Computed values

A Mg dopant on a Zn site (site 1 of 3) in monoclinic CdZn3Se4 (space group Cm) (1 in 12) was studied in CAM-B3LYP, where its theoretical largest eigenvalue gap in the neighborhood of the Fermi level equals 4.566 eV and its theoretical HOMO-LUMO gap equals 4.566 eV. In experiments on CdZn3Se4 (alloy, F-43m), the band gap is 2.46 eV (film, 15 K, photoluminescence).
Within DD-PBE0, pyrochlore Bi2Pt2O7 is found to have a theoretical largest eigenvalue gap in the neighborhood of the Fermi level of 1.660 eV and a theoretical HOMO-LUMO gap of 1.660 eV.
The (001) facet of orthorhombic CaIrO3 (space group Pnma) (10.5 Å film) was studied in PBEsol, where its theoretical energy gap equals 0.0 eV. In experiments on bulk CaIrO3 (post-perovskite, Cmcm), the band gap is 0.34 eV (resistivity).
The neutral Ga vacancy in tetragonal Au4GaSnSb2 (space group I4/mmm) (32-atom cell, from the pure elements) was studied in r2SCAN+D3(BJ)+SOC (remark: doubtful: it includes the strain energy of another functional's geometry), where its defect formation enthalpy ΔH_f equals 1.1 eV.
Within HSE06, the (11-20) facet of hexagonal La2PdCuGe2 (space group P-6m2) (8.6 Å film) is found to have a work function of 3.9 eV.
Within HSE06, the (100) facet of K2NiF4-type Ca2SiO4 (3.6 Å film) is found to have an ionization energy of 5.3 eV.
orthorhombic Ta4NbMo2 (space group Cmmm) was studied in PET-MAD-S 1.6 (machine-learned potential), where its ΔH_f equals 0.0 eV/atom.
Within rMS-RPBEl, tetragonal CaAu2In2 (space group I4/mmm) is found to have a density of states within about 0.2 eV of the Fermi energy of 0.467 states/eV per atom.
Within r²SCAN, the (110) facet of tetragonal MgHfPt2Sb2 (space group I-42d) (6.7 Å film) is found to have a work function of 4.3 eV.
Within HSE06, the (001) facet of triclinic ZnVO3 (space group P-1) (10.0 Å film) is found to have a surface energy of 0.5 J/m2.
The (010) facet of monoclinic MgCdSeTe (space group Cc) (13.2 Å film) was studied in LDA, where its theoretical E_g^dir equals 1.670 eV.
A Sn dopant on a Bi site in monoclinic BiTeO3I (space group P21/c) (1 in 4) was studied in rVV10, where its total magnetic moment per cell equals 0.993 μ_B and its maximum spin magnetic moment on a single atom equals 0.184 μ_B.
Within r2SCAN+SOC, the (110) facet of monoclinic Gd2Ge2O7 (space group C2/m) (16.6 Å film) is found to have a magnetic moment per atom of 1.3 μ_B/atom.
Within r²SCAN, the (010) facet of monoclinic Ni7Zn3 (space group C2/m) (5.4 Å film) is found to have a magnetic moment per atom of 0.3 μ_B/atom.
The (110) facet of cubic CaYAuGe (space group F-43m) (5.0 Å film) was studied in LDA, where its EA equals 2.6 eV.
A sheet of AgP2F12 (space group P-1) (1 layer) was studied in r2SCAN+D3(BJ), where its work function equals 9.8 eV.